W3Mo5 in Pmm2, #25 | LDA | N(E) within ~0.4 eV of EF: 0.604 states/eV per atom
La2YSc in Cm, neutral La vacancy (site 2 of 2), 36-atom cell, from the pure elements | OFR2 (remark: doubtful: it includes the strain energy of another functional's geometry) | ΔEf: 1.39 eV
rock-salt BaO in Fm-3m | rev-vdW-DF2 | V/N: 21.1 Å³ per atom
GeSe in R-3m, #166, two-dimensional structure, 3 layers | LDA | computed energy gap: 0.22 eV; vs experiment: GeSe (Pnma): band gap 1.26 eV (nanostructure, 4 layers, diffuse reflectance)